Simulation summary

Within r2SCAN+rVV10, Hf4CoAg (P4/mmm, tetragonal) is found to have a net moment of 0.17 μB/atom.
Within HSE, LaNb2Ir2 (Fmmm, orthorhombic) is found to have a calculated band gap of 0.00 eV.
Within AM05, Nb3CrC4 (Pm-3m, cubic) (remark: doubtful: it includes the strain energy of another functional's geometry) is found to have an energy of mixing from NbC and CrC in the Fm-3m structure of 68.77 meV/atom.
Within GGA-PBEsol, Sc6Se5S (P-62m, hexagonal) is found to have a longitudinal speed of sound in a polycrystal of 5.760 km/s, a transverse speed of sound in a polycrystal of 3.290 km/s and an elastic Debye temperature of 404.9 K.
Within HSE, ScPt2Al3 (P6/mmm) is found to have a calculated band gap of 0.00 eV.
Within r²SCAN, Si2N2O (Cmc21) is found to have a lattice constant a of 8.888 Å, a lattice constant b of 5.501 Å, a lattice constant c of 4.856 Å, a density of 2.803 g/cm³, a mean distance to the nearest neighbour of 1.663 Å and a shortest distance from O to its first shell of neighbours of 1.625 Å. Measurements on it find a = 8.871, b = 5.491, c = 4.85 Å (diffraction, on the paper's own axes) and a density of 2.8 g/cm³ (theoretical (fully dense) density).
Within HISS, AgCuZnSiTe4 (I-4, tetragonal) is found to have a calculated band gap of 1.26 eV.
Zr3Te (Pm-3n) was studied in HSEsol, where its density of states within about 0.2 eV of the Fermi level equals 0.914 states/eV per atom.
Lu4PAsBiSb (P2/m) was studied in r²SCAN, where its lowest optical phonon at the zone centre (negative if imaginary) equals 61.10 cm⁻¹.
Ca2InGaN2 (P4mm) was studied in HSE, where its energy of formation equals -0.61 eV/atom.
Within vdW-DF-cx, La2InSi2 (Immm) is found to have a density of states within about 0.2 eV of the Fermi level of 0.665 states/eV per atom.
Within GGA-PBEsol, MgPbSSe (R3m, rhombohedral) is found to have a hole mass (harmonic mean over directions) of 0.285 m_e, a shear modulus (Hill average) of 32.61 GPa, a Young's modulus (Hill average) of 83.47 GPa, an elastic constant C11 of 99.75 GPa and an elastic constant C12 of 39.85 GPa.
Within SG4, In2AlGaAs2Sb2 (Pm, monoclinic) is found to have an elastic Debye temperature of 244.7 K.
Fe2AsPTe2 (P-1, triclinic) was studied in N12, where its volume equals 16.2 Å³/atom.
TiPt6Pd (P4/mmm, tetragonal) (+1% (001) biaxial strain) was studied in HSE, where its volume equals 15.1 Å³/atom.
AlN (F-43m) (+1.5% uniaxial strain along [111], other dimensions held) was studied in HSE, where its calculated smallest direct gap equals 5.377 eV. In the lab, AlN (F-43m) shows a smallest direct gap of 5.93 eV (film, spectroscopic ellipsometry).
Within GGA-PBEsol, BaCuTe2 (I-4m2, tetragonal) is found to have a bulk modulus of 49 GPa.
Ba3SrMg2S6 (Cm) was studied in PET-OMat-S (machine-learned potential), where its lowest optical phonon at the zone centre (negative if imaginary) equals 55.62 cm⁻¹.
Within LDA, Hf2TiS2Se4 (P3m1, trigonal) is found to have a density of states within about 0.2 eV of the Fermi level of 0.153 states/eV per atom.
Ga2Al3Sb5 (Imm2, orthorhombic) was studied in LDA, where its energy of formation equals -0.15 eV/atom.
Ta2NbWGe2Si6 (I4mm, tetragonal) was studied in BEEF-vdW, where its density of states within about 0.4 eV of the Fermi level equals 0.277 states/eV per atom.
Within GW (G0W0 from HSE06), LiCuIn2Se4 (I-42m) is found to have a calculated band gap of 1.40 eV. Experimentally, LiCuIn2Se4 (alloy, I-42d) has a band gap of 1.5 eV.
Within EAM (force field), D019 WCo3 (P63/mmc) (-3% uniaxial strain along [0001]) is found to have a volume of 12.0 Å³/atom. Experiment gives unstrained WCo3 (P63/mmc) a volume of 11.69 Å³/atom (diffraction).
Within HSE, MgTaIr2 (I4/mmm, tetragonal) (remark: doubtful: it includes the strain energy of another functional's geometry) is found to have an energy of formation of -0.76 eV/atom.
Within r²SCAN, AgGaSTe (I2_12_12_1, orthorhombic) (at the lattice parameters of AgInSTe) is found to have a mean distance to the nearest neighbour of 2.559 Å and a mean distance from the Ga site to its 4 nearest neighbours of 2.538 Å.
Within LDA, RbMgBi (P4/nmm, tetragonal) (-2.25% (110) biaxial strain, out-of-plane dimension fixed) is found to have a lowest optical phonon at the zone centre (negative if imaginary) of 52.32 cm⁻¹.
Within GGA-PBEsol, Cd3Hg3S4Se2 (P3m1, trigonal) is found to have a bulk modulus of 57 GPa.
Ca2HgPb (Fm-3m, cubic) (at the lattice parameters of Ca2HgGe) was studied in r²SCAN, where its mean distance to the nearest neighbour equals 3.200 Å and its mean distance from the Pb site to its 8 nearest neighbours equals 3.200 Å.
Within LDA, Sc3BiSe4Cl4 (Cm, monoclinic) is found to have a hole mass (harmonic mean over directions) of 2.179 m_e.
Within GGA-PBEsol, Ti3Ga5 (Pmmm, orthorhombic) is found to have an energy of formation of -0.50 eV/atom.
Rb4I3BrF4 (Amm2, orthorhombic) was studied in PET-MAD-S 1.6 (machine-learned potential), where its energy of formation equals -2.04 eV/atom.
Ba3Si5 (P-62m, hexagonal) was studied in GGA-PBEsol, where its elastic constant C33 equals 72.29 GPa, its elastic constant C44 equals 34.43 GPa, its Poisson's ratio (Hill average) equals 0.205, its longitudinal speed of sound in a polycrystal equals 4.580 km/s, its transverse speed of sound in a polycrystal equals 2.789 km/s and its elastic Debye temperature equals 304.2 K.